Computed values

Crystal & Symmetry & System & Functional & Remark & Result & experimental value \\
\hline
Ni$_6$CoCr & I4/mmm & - & GGA-PBEsol & - & ΔE$_f$ 0.02 eV/atom & - \\
TiMo$_2$S$_6$ & P$\bar{3}$1m & - & r²SCAN+rVV10 & - & average volume per atom 18.1 Å^3/atom & - \\
InAu$_2$SeS$_2$ & Cc & - & r2SCAN meta-GGA & - & calculated density 7.645 g/cm^3; average nearest-neighbour interatomic distance 2.412 Å; a-axis lattice constant 8.421 Å; lattice parameter b 11.37 Å; lattice parameter c 7.151 Å; lattice parameter β (conventional cell) 124.2 ° & - \\
C16H48Ge4Tl2P2 & P-1 & - & rVV10 & doubtful: the cell isn't fully relaxed & ΔE$_f$ -0.13 eV/atom & - \\
Al$_2$CuAgS$_4$ & I$\bar{4}$2m & (001) biaxial strain, ε = +1.5% & DD-RSH-CAM & - & theoretical minimum direct band gap 3.026 eV & - \\
reidite (zirconium(IV) silicate) & - & - & CHGNet 0.3.0 (machine-learned potential) & - & average volume per atom 10.2 Å^3/atom & volume = 10.09 Å³/atom (diffraction) \\
Cd2Zn2TeS3 & Cm & - & GLLB-SC & - & directionally averaged hole effective mass (harmonic mean) 0.316 m_0 & - \\
GeIBr$_2$ & C2/m & external pressure of 3 GPa & evGW0@r²SCAN & - & theoretical energy gap 4.20 eV & - \\
Sc$_2$N$_3$ & P$\bar{3}$m1 & - & HSE06 hybrid DFT & doubtful: it includes the strain energy of another functional's geometry & ΔE$_f$ -0.37 eV/atom & - \\
Al$_4$PdNiMn$_2$ & Pmmm & (001) biaxial strain, ε = +3% & GGA-PBEsol & - & maximum first-shell bond length around manganese 3.298 Å; strain along the (001) plane normal -2.287 % & - \\
AlZnCo$_2$Rh$_2$Ti$_2$ & P$\bar{4}$m2 & ordering with P$\bar{4}$m2 symmetry, 67% of pairs unlike & SevenNet-l3i5 (machine-learned potential) & - & configurational energy relative to the ordered P$\bar{4}$m2 structure containing 100% unlike pairs 87.09 meV atom⁻¹ & - \\
In$_2$Au$_2$Sb & P$\bar{3}$m1 & - & rMS-RPBEl & - & average volume per atom 23.9 Å^3/atom & - \\
HfTiSi2O8 & P3 & - & GGA-PBEsol & - & theoretical energy gap 4.26 eV & - \\
Zr$_3$S$_2$Se$_2$Te$_2$ & P$\bar{3}$m1 & (0001) biaxial strain, ε = -2% & rev-vdW-DF2 & - & average volume per atom 25.1 Å^3/atom & - \\
ordered GaAs$_{0.5}$Sb$_{0.5}$ & R3m & (10$\bar{1}$0) biaxial strain, ε = -1% & GGA-PBEsol & - & lattice parameter c 40.42 Å; calculated density 5.522 g/cm^3; average nearest-neighbour interatomic distance 2.502 Å; shortest Ga–X distance (X in the first shell) 2.434 Å; maximum first-shell bond length around gallium 2.630 Å; strain along the (10$\bar{1}$0) plane normal 0.689 % & - \\
Sr3Ga2Cu2O5Se2 & I4/mmm & - & SevenNet-l3i5 (machine-learned potential) & without LO-TO splitting & highest phonon wavenumber at q = 0 (without LO–TO splitting) 709 1/cm & - \\
RuLiSrBaO$_6$ & F$\bar{4}$3m & - & HSE06 hybrid DFT & without LO-TO splitting & highest phonon wavenumber at q = 0 (without LO–TO splitting) 768 1/cm & - \\
FeZrSi & P4/nmm & at the lattice parameters of LuFeSi & r²SCAN+rVV10 & - & DOS near E$_F$ (about ±0.2 eV) 0.389 states/eV per atom & - \\
Sn$_2$VHfS$_8$ & P3m1 & - & HSE12 & - & net magnetic moment μ 0.08 Bohr magnetons per atom & - \\
Sn$_2$AlFe$_3$ & P6/mmm & - & WC & doubtful & magnetocrystalline anisotropy energy E$_{MCA}$ (positive favors an easy axis) 0.109 meV atom⁻¹; E$_{MCA}$/V (easy axis positive) 1.061 MJ/m³ & - \\
Cd$_4$CuPd$_5$ & P4/mmm & ε_[110] = +1.5%, uniaxial & GGA-PBEsol & - & average volume per atom 15.9 Å^3/atom & - \\
Cu$_2$SnBaP$_2$ & P$\bar{3}$m1 & - & GGA-PBEsol & - & ΔE$_f$ -0.40 eV/atom & - \\
elemental nitrogen & R$\bar{3}$c & +2.4% [1$\bar{1}$00]/[11$\bar{2}$0] shear strain & rev-vdW-DF2 & - & E$_{strain}$ 0.078 meV atom⁻¹; shearing stress 0.037 GPa & - \\
Ca2LuCo7P3 & I-4m2 & - & MACE-MPA-0 (machine-learned potential) & - & bulk modulus B 133 GPa & - \\